Simulation summary

| Formula | Space group | System | measured | Method | Remark | Calculated E$_{g}$ [eV] |
|---|---|---|---|---|---|---|
| SnSSe | Cm | - | SnSSe (alloy, P-3m1): band gap 1.59 eV (nanostructure, diffuse reflectance) | HSE06 | - | 1.40 |
| V$_{2}$FePd(110) slab | P4/mmm | 7.6 Å slab | - | GGA-PBE | doubtful | 0.00 |
| ordered InSe$_{0.5}$S$_{0.5}$ | Pmn2$_{1}$ | - | - | HSE06@PBE | - | 1.86 |
| ordered Zn$_{0.5}$Hg$_{0.5}$Te | R3m | - | - | r2SCAN+rVV10 | - | 0.23 |
| Al4As3Sb | R3m | - | - | HSE06 | - | 1.38 |
| ordered Hf$_{0.5}$Zr$_{0.5}$O$_{2}$(110) slab | I4$_{1}$/a | 7.1 Å slab | - | HSE06@PBE | - | 5.58 |
| ZrGeSi$_{4}$N$_{8}$ | Pm | - | - | LDA | - | 2.31 |
| LuNbO$_{4}$ | P2/c | - | - | HSE06@PBE | - | 5.45 |